Simulation summary

ordered Hf0.25Zr0.25Ti0.5N (P4/mmm, No. 123) / MACE-MPA-0 (machine-learned potential) / G_VRH 130.3 GPa / Hill-averaged Young's modulus 334.8 GPa / c11 433.9 GPa / c12 206.7 GPa / c13 140.9 GPa / c33 489.4 GPa
Pt3Rh (Pm-3m, No. 221) / PET-OMAD-S (machine-learned potential) / G_VRH 85.06 GPa / Hill-averaged Young's modulus 231.1 GPa / maximum phonon frequency at Γ (simulation cell) 213.1 cm⁻¹ / enthalpy of mixing ΔH_mix with respect to pure Fm-3m platinum and Fm-3m rhodium -16.82 meV per atom / isotropic Poisson ratio (VRH) 0.358 / polycrystalline longitudinal sound velocity 4.438 km/s [experimental value: Pt3Rh (alloy, Fm-3m): Young's modulus 201.3 GPa (compiled from Darling)]